Simulation summary

CuAu14Ga (Amm2) by r²SCAN → volume per atom 17.1 Å³ per atom
SrMg4Si3 (P4/mmm) by r²SCAN → volume per atom 22.0 Å³ per atom
Fr2RbCuF6 (Fm-3m) by r²SCAN → volume per atom 19.5 Å³ per atom
ZnPdCl6 (P-31c) by r2SCAN+rVV10 → volume per atom 22.4 Å³ per atom
cubic ScMgNiRu (F-43m, No. 216) by r²SCAN → volume per atom 15.1 Å³ per atom
cubic MnPtCuGa (F-43m, No. 216) by r²SCAN → volume per atom 13.8 Å³ per atom
Ca2Pd4Sn3Sb (P-4m2) by r²SCAN → volume per atom 22.5 Å³ per atom
monoclinic K5Pb2S5 (C2/m, No. 12) by r2SCAN+rVV10 → volume per atom 30.6 Å³ per atom
orthorhombic La6Zn5Al (Cmmm, No. 65) by r²SCAN → volume per atom 26.7 Å³ per atom
rhombohedral Cs3Au3Bi2 (R-3m, No. 166) by r2SCAN+rVV10 → volume per atom 36.8 Å³ per atom
monoclinic Rb2TlPuCl6 (P2_1/c, No. 14) by r2SCAN+U → volume per atom 34.6 Å³ per atom
CsCuInCl6 (C2) by r2SCAN+rVV10 → volume per atom 30.7 Å³ per atom
Na2(NH3)H2 (Cm) by r2SCAN+rVV10 → volume per atom 11.8 Å³ per atom
hexagonal triiron silicide (P6_3/mmc, No. 194) by r²SCAN → volume per atom 11.4 Å³ per atom [expt.: Fe3Si (Fm-3m): volume 11.34 Å³/atom (diffraction)]
orthorhombic SrCo2GaN (Cmcm, No. 63) by r²SCAN → volume per atom 14.9 Å³ per atom
trigonal Sr5Ru4O15 (P-3c1, No. 165) by r²SCAN → volume per atom 12.5 Å³ per atom